Computed values

Crystal  Space group  measured  Theory  Result
Mg2(BO3)F  R-3c  -  r²SCAN  field gradient Vzz (F) 4.84 ×10²¹ V/m²; field gradient's asymmetry (F) 0.00
HoPdSn  P-62m  -  r²SCAN  mean Bader basin volume (Ho) 16.6 Å³; mean Bader basin volume (Pd) 23.4 Å³; mean Bader basin volume (Sn) 24.1 Å³
CuMnTe3  P-1  -  r²SCAN  mean Bader basin volume (Cu) 14.6 Å³; mean Bader basin volume (Mn) 12.6 Å³; mean Bader basin volume (Te) 32.6 Å³
Ba2GeTe5  Pnma  -  r2SCAN+rVV10  states at Fermi level with spin-orbit coupling 0.15 per eV per atom
Ca4In2Al  R-3m  -  r²SCAN  unscreened plasma energy of free electrons 2.77 eV; least unscreened plasma energy over polarisations 2.33 eV; lowest plasmon 10.36 eV; plasmonic quality −ε1/ε2 at 633 nm 0.36; sunlight absorbed by an opaque piece 40 %; daylight through a 10 nm film 31 %
Sr2Cu2In3  C2/m  -  r²SCAN  plasma frequency 4.33 eV; rms Fermi velocity 6.40 ×10⁵ m/s; resistivity times mean free path 18.9 ×10⁻¹⁶ Ω m²; lowest plasma frequency 3.49 eV; highest plasma frequency 4.84 eV; resistivity times mean free path along best axis 15.9 ×10⁻¹⁶ Ω m²
Ce2InGe2  P4/mbm  volume = 25.06 Å³/atom (diffraction)  r²SCAN  volume 25.1 Å³ per atom
Pt2AsTe  P-6m2  -  r²SCAN  colour CIELAB (L*) 86; colour CIELAB (a*) -2; colour CIELAB (b*) 1; colour CIELAB (C*) 2
Ba3CaAg4  P4/mmm  -  r²SCAN  absorption of a small sphere in water (400 to 700 nm) 24 μm²/μm³; absorption of a small sphere in water (700 to 1350 nm) 15 μm²/μm³
CaCu2Ge2  P4/nmm  -  r²SCAN  nearest neighbours (Cu–Ge) 2.39 Å; nearest neighbours (Ca–Ge) 3.14 Å
Ca2Sn2S5  Cmc21  -  r2SCAN+rVV10  theoretical band gap 1.35 eV
AgCuPd2F8  P-1  -  HSE  theoretical band gap 0.00 eV